First-principles data

H-lanthanum orthoborate by DFT (PBEsol) → unit-cell edge length a 4.154 angstrom, unit-cell edge length b 5.062 angstrom, unit-cell parameter c 6.277 angstrom, crystal density 5.223 g/cm^3, mean nearest-neighbour distance 1.580 angstrom, conventional-cell β 107.7 °; vs experimental value: a = 6.348, b = 5.084, c = 4.186 Å (diffraction, on the paper's own axes), density = 5.06 g/cm³ (high-temperature monoclinic, directly measured density)
SnMo2S5Se [Cm, No. 8], under biaxial strain of -1% in the (001) plane by r²SCAN+rVV10 → unit-cell edge length a 13.62 angstrom, unit-cell edge length b 3.308 angstrom, unit-cell parameter c 8.756 angstrom, crystal density 4.941 g/cm^3, mean nearest-neighbour distance 2.456 angstrom, minimum first-shell distance around Mo 2.370 angstrom
Zn5S3Te2 [C2] by HSE06 hybrid DFT → unit-cell edge length a 12.74 angstrom, unit-cell edge length b 5.710 angstrom, unit-cell parameter c 9.024 angstrom, crystal density 4.848 g/cm^3, mean nearest-neighbour distance 2.418 angstrom, conventional-cell β 134.9 °
zinc-blende BeSe [F-43m] by r2SCAN meta-GGA → unit-cell edge length a 5.162 angstrom, crystal density 4.249 g/cm^3, mean nearest-neighbour distance 2.235 angstrom, mean separation ⟨d⟩ between selenium and its 4 closest neighbors 2.235 angstrom; vs experimental value: a = 5.139 Å (sphalerite, 298 K), density = 4.315 g/cm³ (sphalerite)
Ge3SeTe2 [P3m1, No. 156], under biaxial strain of +1.2% in the (0001) plane by HSE06 hybrid DFT → unit-cell edge length a 4.147 angstrom, unit-cell parameter c 10.60 angstrom, crystal density 5.808 g/cm^3, mean nearest-neighbour distance 2.774 angstrom, minimum first-shell distance around Se 2.692 angstrom, longest Se bond length in the first coordination shell 3.146 angstrom
Ba2ScO3F [P4/nmm, No. 129], -1.6% axial strain in the [001] direction by HSE06 hybrid DFT → unit-cell edge length a 4.151 angstrom, unit-cell parameter c 13.48 angstrom, crystal density 5.528 g/cm^3, mean nearest-neighbour distance 2.270 angstrom, minimum first-shell distance around O 1.982 angstrom, longest O bond length in the first coordination shell 2.095 angstrom
ZnAt2 [P42/nmc] by HSE06+D3 → unit-cell edge length a 4.287 angstrom, unit-cell parameter c 13.24 angstrom, crystal density 6.625 g/cm^3, mean nearest-neighbour distance 2.726 angstrom
HfSn2PtS8 [C2/m], +1.5% biaxial strain in the (100) plane by HSE06 hybrid DFT → unit-cell edge length a 12.43 angstrom, unit-cell edge length b 7.496 angstrom, unit-cell parameter c 7.232 angstrom, crystal density 5.186 g/cm^3, mean nearest-neighbour distance 2.457 angstrom, minimum first-shell distance around Sn 2.551 angstrom
zinc tin diphosphide [P-4m2, No. 115], under biaxial strain of -0.8% in the (001) plane by r2SCAN meta-GGA → unit-cell edge length a 3.970 angstrom, unit-cell parameter c 5.675 angstrom, crystal density 4.567 g/cm^3, mean nearest-neighbour distance 2.405 angstrom, minimum first-shell distance around Sn 2.516 angstrom, longest Sn bond length in the first coordination shell 2.516 angstrom; vs experimental value: unstrained ZnSnP2 (chalcopyrite, I-42d): density = 4.52 g/cm³ (298 K, X-ray)
NiAs-type IrSn by r2SCAN meta-GGA → unit-cell edge length a 3.988 angstrom, unit-cell parameter c 5.635 angstrom, crystal density 13.30 g/cm^3, mean nearest-neighbour distance 2.699 angstrom; vs experimental value: a = 3.988, c = 5.567 Å (NiAs type, 298 K)
In4Al4NAs7 [R3m, No. 160], pressurized to 2 GPa by r2SCAN meta-GGA → unit-cell edge length a 4.034 angstrom, unit-cell parameter c 79.04 angstrom, crystal density 4.945 g/cm^3, mean nearest-neighbour distance 2.389 angstrom, minimum first-shell distance around As 2.414 angstrom, longest As bond length in the first coordination shell 2.622 angstrom
brownmillerite Sr2In2O5 [Ima2, No. 46], +2% axial strain in the [001] direction by r2SCAN meta-GGA → unit-cell edge length a 15.75 angstrom, unit-cell edge length b 6.042 angstrom, unit-cell parameter c 5.954 angstrom, crystal density 5.684 g/cm^3, mean nearest-neighbour distance 2.168 angstrom, minimum first-shell distance around In 2.026 angstrom; vs experimental value: Sr2In2O5 (Ima2): a = 15.84, b = 6.049, c = 5.81 Å (diffraction, on the paper's own axes)
Sb2S3 [P21/c] by r²SCAN+D3(BJ) → unit-cell edge length a 4.251 angstrom, unit-cell edge length b 9.819 angstrom, unit-cell parameter c 13.16 angstrom, crystal density 4.328 g/cm^3, mean nearest-neighbour distance 2.464 angstrom, conventional-cell β 108.3 °; vs experimental value: Sb2S3 (Pnma): density = 4.6 g/cm³ (293 K)
BN [Fmm2], +2% biaxial strain in the (010) plane by r²SCAN+rVV10 → unit-cell edge length a 2.554 angstrom, unit-cell edge length b 6.545 angstrom, unit-cell parameter c 4.416 angstrom, crystal density 2.233 g/cm^3, mean nearest-neighbour distance 1.473 angstrom, minimum first-shell distance around B 1.473 angstrom; vs experimental value: unstrained BN (phase not stated): density = 2.3 g/cm³ (pyrolytic)
BaAg2HfSe4 [I222, No. 23] by DFT (PBEsol) → unit-cell edge length a 6.698 angstrom, unit-cell edge length b 7.574 angstrom, unit-cell parameter c 8.490 angstrom, crystal density 6.535 g/cm^3, mean nearest-neighbour distance 2.628 angstrom, mean separation ⟨d⟩ between selenium and its 2 closest neighbors 2.523 angstrom
AuGeTe4 [C2/m, No. 12], under biaxial strain of +2.4% in the (010) plane by DFT (PBEsol) → unit-cell edge length a 12.93 angstrom, unit-cell edge length b 4.072 angstrom, unit-cell parameter c 7.255 angstrom, crystal density 8.140 g/cm^3, mean nearest-neighbour distance 2.825 angstrom, minimum first-shell distance around Te 2.778 angstrom